Computed values

Within r²SCAN+D3(BJ), C4Cl3CoO4Ge in R3 is found to have a calculated smallest direct gap of 3.342 eV.

Within DSH, scandium niobium oxide (ScNbO4) in Cmmm is found to have a calculated smallest direct gap of 4.435 eV. When ScNbO4 (monoclinic wolframite-type, P2/c) is measured, the band gap is 4.8 eV (powder, UV-vis diffuse reflectance).

Within GW (G₀W₀@r²SCAN), Na6H4ClF in C2/m is found to have a calculated smallest direct gap of 6.671 eV.

Within DD-RSH-CAM, rocksalt YN in Fm-3m (uniaxial strain ε = +0.75% along [001]) is found to have a calculated smallest direct gap of 1.552 eV. In experiments on unstrained YN (Fm-3m), the smallest direct gap is 1.45 eV (powder, optical absorption edge).

Within DFT-HSE06, Ge2 Mg1 O5 in P-1 is found to have a calculated smallest direct gap of 4.709 eV.

Within DSH, C6H16O14 in P-1 (at 2 GPa) is found to have a calculated smallest direct gap of 9.702 eV.

karrooite (MgTi2O5) ((010) in-plane biaxial strain of +1.6%) was studied in DFT-HSE06, where its calculated smallest direct gap equals 4.488 eV. Experiment gives unstrained MgTi2O5 (Cmcm) a band gap of 3.6 eV (298 K).

copper bismuth scandium selenide (Cu2BiScSe4) in Amm2 was studied in PBE0, where its calculated smallest direct gap equals 1.998 eV and its median energy of the optical transitions equals 4.687 eV.

KNaLiAg3P2 in R3m (on the lattice of KNaLiAu3P2) was studied in SOGGA11-X, where its calculated smallest direct gap equals 2.718 eV and its median energy of the optical transitions equals 5.279 eV.

Within DFT-r2SCAN, Cs4Rb4ZnHgBi4 in C2/m (at 1 GPa) is found to have a calculated smallest direct gap of 0.825 eV.

Within DD-RSH-CAM, SiO2 in I41/amd (+0.5% uniaxial strain along [100]) is found to have a calculated smallest direct gap of 11.82 eV. In the lab, unstrained SiO2 (P42/mnm) shows an optical gap of 8.75 eV (single crystal, 290 K, optical absorption threshold).

CaZrIrAl intermetallic in F-43m was studied in HSEsol, where its calculated smallest direct gap equals 1.922 eV and its hole mass (harmonic mean over directions) equals 0.663 m_e.

C5H8Te3 in C2/c (at 2 GPa) was studied in GW (G₀W₀@r²SCAN), where its calculated smallest direct gap equals 1.754 eV.

Within DFT-HSE06, CsAs4N3O6 in P6/mmm (+3.6% shear strain between [1-100] and [11-20]) is found to have a calculated smallest direct gap of 4.454 eV, an energy relative to the unstrained cell of 2.869 meV/atom and a shear stress of 1.419 GPa.

Within DFT-r2SCAN, zirconium molybdenum tungsten oxide (Zr2Mo3WO16) in P1 ((001) in-plane biaxial strain of +1%) is found to have a calculated smallest direct gap of 3.412 eV.

Within revTPSS, Ag1 Au1 Cl5 F1 Rb2 in Fmm2 is found to have a calculated smallest direct gap of 1.117 eV.

Within SCAN+rVV10, yttrium indium aluminum nitride (YInAl2N4) in C2/m is found to have a calculated smallest direct gap of 2.408 eV.

Within evGW@r²SCAN, O8 Sb2 Sr3 in R-3m ((0001) in-plane biaxial strain of +2%) is found to have a calculated smallest direct gap of 5.715 eV.

Within r²SCANh, magnesium cadmium mercury selenide (MgCdHg2Se4) in P3m1 ((0001) in-plane biaxial strain of -2%) is found to have a calculated smallest direct gap of 0.566 eV.

Within DFT-HSE06, Li2ThBi2 intermetallic in P-3m1 (pressurized to 1 GPa) is found to have a calculated smallest direct gap of 1.270 eV and a hole mass (harmonic mean over directions) of 0.219 m_e.

Within B1WC, CaLa2ZrO6 in R3 (on the lattice of CaY2ZrO6) is found to have a calculated smallest direct gap of 6.107 eV.

S7 Sn4 Te1 in P3m1 ((0001) in-plane biaxial strain of -1.5%) was studied in GW (G₀W₀@r²SCAN), where its calculated smallest direct gap equals 1.651 eV.

Ag2 Ba2 In1 S2 Se4 Y1 in C2/m (uniaxial strain ε = -0.75% along [100]) was studied in r²SCAN0, where its calculated smallest direct gap equals 2.290 eV.

Within PBEsol+D3(BJ), C4H12Si in Pnma (pressurized to 4 GPa) is found to have a calculated smallest direct gap of 6.432 eV.

Within DFT-HSE06, gallium aluminum antimonide (Ga2Al5Sb7) in R3m is found to have a calculated smallest direct gap of 1.293 eV.

Within DFT (LDA), strontium calcium palladium oxide (SrCaPd2O6) in Amm2 (uniaxial strain ε = -2.4% along [010]) is found to have a calculated smallest direct gap of 0.533 eV.

Lu3NbO7 in Pnma was studied in HSEsol, where its calculated smallest direct gap equals 4.531 eV, its hole mass (harmonic mean over directions) equals 1.668 m_e, its shear modulus (Hill average) equals 87.86 GPa, its Young's modulus (Hill average) equals 221.7 GPa, its Poisson's ratio (Hill average) equals 0.262 and its longitudinal speed of sound in a polycrystal equals 5.535 km/s. Experiment gives Lu3NbO7 (alloy, Fm-3m) a band gap of 3.8 eV (absorption edge in optical transmission).

Within optB86b-vdW, Mg1 O3 Si1 in P2_1/c is found to have a calculated smallest direct gap of 4.963 eV. As measured, Mg1 O3 Si1 (enstatite, Pbca) has a band gap of 8.8 eV (300 K, normal-incidence specular reflectance).

Within DFT-HSE06, Ni1 O6 Sr1 Te1 in P312 is found to have a calculated smallest direct gap of 3.237 eV.

Cs2 Cu1 K1 Rb2 Sb2 in R-3m was studied in DSH, where its calculated smallest direct gap equals 1.748 eV.

Within TPSS, MgPb3Se2Te2 in Cmm2 is found to have a calculated smallest direct gap of 0.714 eV.

Within HSE06+D3, ScGaCl6 in C2 is found to have a calculated smallest direct gap of 4.882 eV and a median energy of the optical transitions of 10.26 eV.